First-principles data

At the r²SCAN level, RbCa$_{2}$Ta$_{3}$O$_{10}$ (P4/mmm) shows a net spin moment of 0.00 μB per atom. At the r²SCAN level, vacancy-ordered double perovskite Cs$_{2}$HfBr$_{6}$ shows a ρ$_{calc}$ of 4.64 g cm⁻³, a signed distance to the hull of all other phases (positive above) of -102 meV/atom and a cohesion energy of 3.67 eV per atom. According to r2SCAN, of the electrons alone, at long wavelengths, ordered LiBa$_{0.5}$Sr$_{0.5}$F$_{3}$ (Fm$\bar{3}$m) has a n of 1.556 and a Δn of 0.000. At the r2SCAN+rVV10 level, AgCuThTe3 (Cmcm) (remark: without LO-TO splitting) shows a top zone-centre optical mode of 166 cm⁻¹. As measured, SrSiN2 (P21/c) has a band gap of 4.2 eV (powder, diffuse reflectance). At the HSE level, SrSiN$_{2}$ (P2$_{1}$/c) shows a computed electronic band gap of 4.07 eV. According to r2SCAN+rVV10, defect chalcopyrite CdIn$_{2}$Te$_{4}$ has a largest principal effective mass of holes of 0.60 m_e, a splitting between the top two valence bands at the VBM of 0.00 eV, a minimum energy separation to the next conduction band for states near the CBM of 0.56 eV, a minimum energy spacing between the highest and second-highest valence bands near the band edge of 0.00 eV, an absolute CBM offset between spin channels of 0.00 eV and a depth of the highest opposite-spin valence state below the valence band maximum of 0.00 eV. According to r2SCAN+rVV10, ReO2F (Cmmm) has a ρ$_{calc}$ of 6.99 g cm⁻³, a signed distance to the hull of all other phases (positive above) of 89 meV/atom, a cohesion energy of 5.49 eV per atom and a DOS at E$_{F}$ of 0.13 per eV per atom. At the r2SCAN+rVV10 level, HgZnVO4(OH) (Pnma) shows a net spin moment of 0.00 μB per atom. According to r²SCAN, BaAg2SnAs (I4mm) has a lowest principal value of ρ$_{e}$-ph at room temperature from the r2SCAN functional of 33.19 μΩ-cm, a ratio of the largest to the smallest principal resistivity calculated with r2SCAN of 1.35, a ρ$_{ph}$(77 K) from Ziman's formula with r2SCAN of 8.29 μΩ-cm, a r2SCAN phonon-limited TCR at room temperature of 0.34 % per K, an electron transport lifetime τ$_{tr}$ at room temperature (Drude model, r2SCAN) of 8.6 fs and a plasma energy ħω_p (r2SCAN) of 3.96 eV. At the HSE level, NaPS$_{3}$ (R3c) shows a computed electronic band gap of 2.76 eV. According to HSE, Zn$_{4}$AlPS$_{4}$ (I$\bar{4}$) has a computed electronic band gap of 3.21 eV. Measurements on SiP (Cmc21) find a formation enthalpy of -61.9 kJ/mol (298 K). At the r²SCAN level, SiP (Fm$\bar{3}$m) shows an E$_{form}$ of 0.10 eV per atom.